Q: What does r2SCAN meta-GGA give for NiAsP (space group Pca21)?
A: The formation energy is -0.33 eV per atom.

Q: What does PET-MAD-S 1.6 (machine-learned potential) give for monoclinic In2Ga3As3N2 (space group C2)?
A: The formation energy is -0.28 eV per atom.

Q: What does r²SCAN+D3(BJ) give for a freestanding sheet of monoclinic SnGeBi4Te8 (space group Cm) (1L)?
A: The formation energy is -0.17 eV per atom.

Experiment gives NbSi2 (hexagonal, P6222) a formation enthalpy of -138.1 kJ/mol (298 K).
Q: What does r2SCAN meta-GGA give for C11b NbSi2 (space group I4/mmm) (remark: doubtful: it includes the strain energy of another functional's geometry)?
A: The formation energy is -0.42 eV per atom.

Task: estimate the DFT (PBE) result for orthorhombic TiNbGe4 (space group F222).
Answer: formation energy -0.39 eV per atom

Q: What does DFT (PBEsol) give for Al6As3Sb2P (space group Cm)?
A: The formation energy is -0.32 eV per atom.

Q: What does DFT (PBE) give for trigonal TiSiC2 (space group P3m1)?
A: The formation energy is -0.14 eV per atom.

Q: What does PET-OMat-S (machine-learned potential) give for hexagonal ordered Ta0.5Nb0.5C (space group P-6m2)?
A: The formation energy is -0.19 eV per atom.

Q: What does DFT-LDA give for trigonal TaSi2C3 (space group P3m1) (remark: doubtful: it includes the strain energy of another functional's geometry)?
A: The formation energy is -0.01 eV per atom.

Task: estimate the PBE+D4 result for monoclinic AgAuAs2O6 (space group C2/c) (remark: doubtful: it includes the strain energy of another functional's geometry).
Answer: formation energy -0.58 eV per atom

Task: estimate the MACE-MPA-0 (machine-learned potential) result for a freestanding sheet of 1T-TaS2 (space group P-3m1) (1L) (remark: doubtful: it includes the strain energy of another functional's geometry).
Answer: formation energy -1.03 eV per atom

Task: estimate the DFT (PBEsol) result for rhombohedral ScGaO3 (space group R3c).
Answer: formation energy -2.76 eV per atom

Task: estimate the DFT-LDA result for rhombohedral Sb2MnFeO6 (space group R3) (remark: not the ground state; doubtful: it includes the strain energy of another functional's geometry).
Answer: formation energy -1.47 eV per atom

Task: estimate the MACE-MPA-0+D3(BJ) (machine-learned potential) result for a freestanding sheet of orthorhombic WMoS3Te (space group Pmn21) (1L).
Answer: formation energy -0.63 eV per atom

Q: What does revPBE give for monoclinic Cs3TlPb4Br12 (space group Pm) (remark: doubtful: it includes the strain energy of another functional's geometry)?
A: The formation energy is -1.24 eV per atom.

Q: What does PBE+D3(BJ) give for monoclinic In3GaTeSe3 (space group Cm)?
A: The formation energy is -0.43 eV per atom.

In the lab, Au2O3 (Fdd2) shows a formation enthalpy of -13 kJ/mol (powder, differential scanning calorimetry of thermal decomposition).
Task: estimate the DFT (PBE) result for orthorhombic Au2O3 (space group Fdd2) (remark: doubtful: it includes the strain energy of another functional's geometry).
Answer: formation energy -0.04 eV per atom

Task: estimate the r²SCAN+D4 result for Hg2AsI (space group R3m).
Answer: formation energy -0.17 eV per atom

Task: estimate the DFT (PBE) result for monoclinic Ga2ScN3 (space group Cm).
Answer: formation energy -0.79 eV per atom

Experiment gives NbN (phase not stated) a formation enthalpy of -1.22 eV/atom (298 K).
Q: What does rev-vdW-DF2 give for WC-type NbN (space group P-6m2) (remark: doubtful: it includes the strain energy of another functional's geometry)?
A: The formation energy is -1.33 eV per atom.

When PdS2 (Pbca) is measured, the formation enthalpy is -19.4 kcal/mol (298 K).
Q: What does rev-vdW-DF2 give for orthorhombic PdS2 (space group Pbca) (remark: doubtful: it includes the strain energy of another functional's geometry)?
A: The formation energy is -0.38 eV per atom.

Task: estimate the rev-vdW-DF2 result for a sheet of In2Sb6Se6Te5S (remark: doubtful: it includes the strain energy of another functional's geometry).
Answer: formation energy -0.13 eV per atom

Task: estimate the PET-OMat-S (machine-learned potential) result for ThCr2Si2-type BaPd2As2 (space group I4/mmm).
Answer: formation energy -0.74 eV per atom

Q: What does r2SCAN meta-GGA give for orthorhombic Cu2MnGeS4?
A: The formation energy is -0.61 eV per atom.